## CuLaSTe (space group P2_1/c), -1.5% biaxial strain parallel to (010)
CHGNet 0.3.0 (machine-learned potential) results
atomic volume: 23.7 Å3/atom
observed: unstrained CuLaSTe (P21/c): volume = 23.46 Å³/atom (153 K, diffraction)